DFT results

## Mn2Al3Ga3 (space group C222), -2.4% biaxial strain in the (001) plane
r²SCAN results
density of states within about 0.2 eV of the Fermi level: 0.258 states/eV per atom
spin polarisation near the Fermi level: 63.70 %
largest spin moment on one atom: 2.219 μB

## barium nickel selenide Ba₆Ni₅Se₁₅ (space group R32)
r²SCAN results
volume: 25.9 Å³/atom

## Ta₂MoCo₉ intermetallic (space group R3m)
DFT-LDA results
calculated band gap: 0.00 eV

## cesium scandium manganese iodide CsScMnI₆ (space group P312), -3% biaxial strain in the (0001) plane
GGA-PBEsol results
largest spin moment on one atom: 4.294 μB
magnetocrystalline anisotropy (positive for an easy axis): -0.002 meV/atom
magnetocrystalline anisotropy per volume (positive for an easy axis): -0.008 MJ/m³
orbital moment of the most magnetic element: 0.030 μB
energy relative to the unstrained cell: 5.795 meV/atom
mean in-plane stress, positive in tension: -0.706 GPa

## NiCu₄Al₂ intermetallic (space group R3̄m), +2.4% uniaxial strain along [11-20], other dimensions held
r²SCAN results
density of states within about 0.2 eV of the Fermi level: 0.357 states/eV per atom
energy relative to the unstrained cell: 4.382 meV/atom
uniaxial stress, positive in tension: 4.775 GPa

## palladium nickel germanide PdNi₃Ge₂ (space group P4mm)
GGA-PBEsol results
calculated band gap: 0.00 eV

## Mn₃Pt₁₂Cu intermetallic (space group P4/mmm)
SevenNet-0 (machine-learned potential) results
bulk modulus: 218 GPa

## Y2Zn2Tl (space group P4/mbm)
r²SCAN results
density: 7.457 g/cm³
mean distance to the nearest neighbour: 2.787 Å
lattice constant a: 7.248 Å
lattice constant c: 4.349 Å
mean distance from the Tl site to its 4 nearest neighbours: 2.880 Å

## Pb₆Cd₄Se₄TeS₅ (space group Pm), -3% uniaxial strain along [100]
HSE results
lattice constant a: 7.083 Å
lattice constant b: 4.204 Å
lattice constant c: 17.37 Å
density: 7.447 g/cm³
mean distance to the nearest neighbour: 2.867 Å
shortest distance from Cd to its first shell of neighbours: 2.631 Å

## Y₃AsS (space group P2₁/m), on the lattice of Sc3AsS
r²SCAN+SOC results
density of states within about 0.2 eV of the Fermi level: 0.654 states/eV per atom

## rock-salt LaN
CHGNet 0.3.0 (machine-learned potential) results
volume: 18.6 Å³/atom
experiment: volume = 18.62 Å³/atom (diffraction)

## manganese iron silicide MnFe₂Si (space group Fm3̄m), -1% biaxial strain in the (001) plane
GGA-PBEsol results
calculated band gap: 0.00 eV

## CHI₃ (space group P6₃), at 3 GPa
optPBE-vdW results
hole mass (harmonic mean over directions): 0.626 m_e

## C2H8ClN5O (space group P-1), -1.5% uniaxial strain along [001]
SCAN0 results
calculated band gap: 6.75 eV

## Sr₂TeSe₂ (space group I4/mmm), at 2 GPa
HSE results
calculated smallest direct gap: 2.322 eV
hole mass (harmonic mean over directions): 0.523 m_e

## hafnium zirconium palladium germanide Hf₃ZrPd₄Ge₄ (space group Cm), +1% uniaxial strain along [100], other dimensions held
r²SCAN results
mean distance to the nearest neighbour: 2.616 Å
shortest distance from Hf to its first shell of neighbours: 2.717 Å
longest distance from Hf to its first shell of neighbours: 3.353 Å

## indium aluminum nitride In₂Al₃N₅ (space group C2/m), +2% biaxial strain in the (001) plane, other dimensions held
r²SCAN results
hole mass (harmonic mean over directions): 0.597 m_e
energy relative to the unstrained cell: 12.51 meV/atom
mean in-plane stress, positive in tension: 9.795 GPa

## magnesium nickel oxide MgNi₂O₅ (space group Cmcm), spins ferromagnetic
GGA-PBEsol results
density of states within about 0.4 eV of the Fermi level: 0.587 states/eV per atom
spin polarisation near the Fermi level: -23.50 %
largest spin moment on one atom: 0.595 μB

## YInS2 (space group R-3m)
SCAN+rVV10 results
mean electron effective mass: 1.09 m_e

## Pd₅Zn₃ intermetallic (space group Cmmm), +1.5% biaxial strain in the (010) plane
GGA-PBEsol results
volume: 14.2 Å³/atom

## ZrIr₂Co intermetallic (space group P4/mmm), -2.4% biaxial strain in the (100) plane
HSE results
calculated band gap: 0.00 eV

## MgPt₂ intermetallic (space group Pnma)
HISS results
calculated band gap: 0.00 eV

## H-phase Ti₂AlC, -2% uniaxial strain along [1-100]
r²SCAN results
density of states within about 0.2 eV of the Fermi level: 0.332 states/eV per atom
energy relative to the unstrained cell: 5.446 meV/atom
uniaxial stress, positive in tension: -6.364 GPa

## C6F6 (space group P21/c)
r²SCAN+D4 results
mean electron effective mass: 0.68 m_e

## zinc chloride ZnCl₂, 2D form, -0.75% biaxial strain in its plane
GGA-PBEsol results
ionization energy: 7.67 eV

## lead tin cadmium telluride Pb₃SnCd₂Te₆ (space group P3̄m1), P-3m1 order with 17% unlike pairs
HSE results
density: 7.520 g/cm³
mean distance to the nearest neighbour: 3.137 Å
lattice constant a: 4.494 Å
lattice constant c: 43.70 Å

## magnesium zinc carbide MgZnC (space group P4̄3m)
mBJ results
hole mass (harmonic mean over directions): 0.603 m_e
median energy of the optical transitions: 5.132 eV

## LaPtNi₃Pd intermetallic (space group Imma)
GGA-PBEsol results
lattice constant a: 8.075 Å
lattice constant b: 9.028 Å
lattice constant c: 5.082 Å
density: 11.05 g/cm³
mean distance to the nearest neighbour: 2.576 Å

## barium tungsten copper oxide Ba₂WCuO₆ (space group I4/mmm)
HSE results
largest spin moment on one atom: 0.773 μB

## CaCu3O4 (space group Pm-3n)
LDA (VWN) results
calculated band gap: 0.00 eV

## rubidium tantalum telluride Rb₃TaTe₄ (space group I4̄3m), +2.4% biaxial strain in the (001) plane
r²SCAN+rVV10 results
calculated smallest direct gap: 1.658 eV

## Y3TiCo8 (space group R3m), at 5 GPa
OFR2 results
remark: doubtful
net magnetic moment: 0.55 μB/atom